Calculations on Ba3La4O9 (R3, No. 146) with DFT (r2SCAN) yield a unit cell dimension a of 6.364 angstrom, a c lattice constant of 27.07 angstrom, a ρ_calc of 5.831 g cm⁻³, a nearest-neighbor distance averaged over all atoms of 2.406 angstrom and a mean bond length at the Ba site for 3-fold coordination of 2.649 angstrom.
With MACE-MPA-0 (machine-learned potential), we obtain for WCrN (P4/nmm, No. 129) a lowest zone-centre optic mode frequency (negative when imaginary) of 54.74 cm-1.
Calculations on CuAgCoBr4 (I-4, No. 82) (+1.5% uniaxial strain along [110]) with PBEsol+DMFT yield a maximum long-time d-shell magnetic moment in the paramagnetic phase of 2.901 μ_B and a largest instantaneous d-shell magnetic moment of 2.921 μ_B.
Calculations on Cd4Zn2STe5 (P3m1, No. 156) with PET-OMat-S+D3(BJ) (machine-learned potential) yield a bulk modulus B0 of 43 GPa.
With MS1, we obtain for Cu2CdGeTe4 (I-42m, No. 121) (+1.6% uniaxial strain along [001]) a cell volume per atom of 28.4 Å3/atom.
With DFT (r2SCAN), we obtain for VAs4 (C2/c, No. 15) a bulk modulus B0 of 92 GPa.
Calculations on In5P2As3 (C2, No. 5) with SOGGA (remark: doubtful: the gap is so narrow that the bands may be crossed or inverted) yield a calculated Eg (direct) of 0.076 eV. Experiment gives In5P2As3 (alloy, F-43m) a band gap of 0.79 eV (film, 77 K, photoluminescence).
With DFT (r2SCAN), we obtain for Ta2Mn3Be (R-3m, No. 166) a cell volume per atom of 12.5 Å3/atom.
With DD-RSH-CAM, we obtain for GaAl2N3 (P4/nmm, No. 129) (+2.4% biaxial strain in the (110) plane, other dimensions held) a calculated Eg (direct) of 3.919 eV. Experiment gives GaAl2N3 (alloy, P63mc) a band gap of 4.87 eV (film, optical transmittance and reflectance).
With DFT (r2SCAN), we obtain for HfAu3S4 (P-43m, No. 215) a ρ_calc of 7.029 g cm⁻³, a nearest-neighbor distance averaged over all atoms of 2.463 angstrom, a unit cell dimension a of 5.963 angstrom and a mean distance d_avg of the 4 nearest atoms from the Au site of 2.533 angstrom.
Calculations on CsAgS (P-6m2, No. 187) with DFT (PBEsol) yield a harmonic mean of the directional hole effective masses of 0.369 m₀, a modulus of rigidity (Hill average) of 18.98 GPa, an E_Hill of 48.56 GPa, an elastic stiffness c11 of 81.10 GPa and an elastic stiffness c12 of 38.41 GPa.
With DFT (r2SCAN), we obtain for CaMgAgY (F-43m, No. 216) a formation energy per atom of -0.14 eV/atom.
Calculations on Zn2OS (Cm, No. 8) with DFT (r2SCAN) yield a Zn-site bond distance averaged over the first neighbor shell of 2.074 angstrom.
Calculations on Cs2Sb2SSe3 (P1, No. 1) with DFT (r2SCAN) yield a me* of 0.66 m₀.
Calculations on Cu4GaAl3 (P4/mmm, No. 123) with SCAN yield an electronic density of states near the Fermi level (within about 0.2 eV) of 0.255 states/eV per atom.
With DFT (PBEsol), we obtain for K2PbSTe (P21/m) (+3.6% shear strain between [100] and [010]) a lowest zone-centre optic mode frequency (negative when imaginary) of 35.26 cm-1, a mean high-frequency relative permittivity of 5.652 and an orientationally averaged refractive index in the long-wavelength limit of 2.377.